DFT results

r²SCAN run on scheelite-type CaZnF4 finished: strongest Raman line above 50 cm⁻¹ = 478 cm⁻¹, scattering efficiency of the strongest Raman line above 50 cm⁻¹ = 11.5 10⁻⁹ per cm and steradian, scattering efficiency of all the Raman lines above 50 cm⁻¹, longitudinal ones aside = 43.2 10⁻⁹ per cm and steradian, share of the strongest Raman line in the spectrum's area = 27 %, highest vibration at Γ, without the longitudinal shift = 478 cm⁻¹ [experiment: highest zone-centre phonon = 474 cm⁻¹ (scheelite, single crystal, 300 K, Raman scattering)]
r2SCAN+rVV10 run on Rb4MgCl6 (space group R-3c) finished: strongest Raman line above 50 cm⁻¹ = 213 cm⁻¹, scattering efficiency of the strongest Raman line above 50 cm⁻¹ = 15.0 10⁻⁹ per cm and steradian, scattering efficiency of all the Raman lines above 50 cm⁻¹, longitudinal ones aside = 34.8 10⁻⁹ per cm and steradian, share of the strongest Raman line in the spectrum's area = 43 %, highest vibration at Γ, without the longitudinal shift = 258 cm⁻¹
r²SCAN run on Dy4 S4 Te3 (space group C2/m) finished: strongest Raman line above 50 cm⁻¹ = 188 cm⁻¹, scattering efficiency of the strongest Raman line above 50 cm⁻¹ = 22653.7 10⁻⁹ per cm and steradian, scattering efficiency of all the Raman lines above 50 cm⁻¹, longitudinal ones aside = 38057.7 10⁻⁹ per cm and steradian, share of the strongest Raman line in the spectrum's area = 60 %, highest vibration at Γ, without the longitudinal shift = 323 cm⁻¹